Benchmark for Sr3Sn5 (Cmcm)

### Volume
| source | value | notes |
|---|---|---|
| experiment | 30.90 Å³/atom | diffraction |
| r2SCAN meta-GGA | 31.77 Å³/atom | calculated |
| BEEF-vdW | 32.85 Å³/atom | calculated |
| SevenNet-0 (machine-learned potential) | 32.27 Å³/atom | calculated |
| HSE06 hybrid DFT | 31.7 Å³/atom | calculated |
| HISS | 31.64 Å³/atom | calculated |
| GGA-PBEsol | 30.29 Å³/atom | calculated |
| GGA-PBE | 32.11 Å³/atom | calculated |